tetragonal ordered KCl₀.₅Br₀.₅ (P4/mmm, tetragonal), (110) slab, 6.6 Å thick film by GGA-PBE → CBM depth below vacuum 1.5 eV
trigonal MoSTe (P3m1, trigonal), neutral molybdenum vacancy (site 4 of 4), 36 atoms/cell by rev-vdW-DF2 → average DOS within approximately ±0.4 eV of the Fermi level 0.269 states/eV per atom
Sc3InGa2N6 (P2/m) by r²SCAN (remark: doubtful: it includes the strain energy of another functional's geometry) → E_mix (ref. ScInN₂ and ScGaN₂, both P2/m) 32.59 meV/atom
monoclinic HfVS₄ (Pc, monoclinic) by DFT-LDA (remark: doubtful: it includes the strain energy of another functional's geometry) → formation energy -1.3 eV per atom
MgSc2S4 (I41/amd), Al substituting for Sc, 1 in 8 by GGA-PBE → calculated max. energy gap near EF 1.511 eV, calculated occupied-unoccupied gap 1.511 eV; vs observed: undoped MgSc2S4 (Fd-3m): band gap = 3.0 eV (powder, 300 K, optical)
Hf3Zr3Al2N2 (Amm2) by PET-OMAD-S (machine-learned potential) → bulk modulus 132 GPa
monoclinic ordered Mg₀.₈Zn₀.₂O (C2/m, monoclinic), copper on the magnesium site (site 2 of 2), substituted fraction x = 1/20 by GGA-PBE → M_tot per cell 0.999 Bohr magnetons, maximum atom-resolved spin moment 0.585 Bohr magnetons
L11 PtCu (R-3m), (11-20) surface, 8.2 Å film by DFT-LDA (remark: doubtful: it includes the strain energy of another functional's geometry) → surface formation energy 2.7 J m⁻²
cubic Ru₂FePb (Fm3̄m, cubic) by LDA (VWN) → Fermi velocity averaged over the Fermi surface 3.155 10⁵ m/s, maximum atom-resolved spin moment 3.055 Bohr magnetons
VHfZrNbO8 (I-4) by GGA-PBEsol → magnetic moment per atom 0.2 μB/atom
trigonal HfSnS₂Se₂ (P3m1, trigonal), indium on the tin site, substituted fraction x = 1/4 by MACE-MPA-0 (machine-learned potential) (remark: doubtful: it includes the strain energy of another functional's geometry) → substitution energy 0.3 eV
orthorhombic ordered ScTa₀.₅Nb₀.₅O₄ (Cmmm, orthorhombic), (010) slab, 10.4 Å thick film by MACE-MPA-0 (machine-learned potential) → surface formation energy 0.5 J m⁻²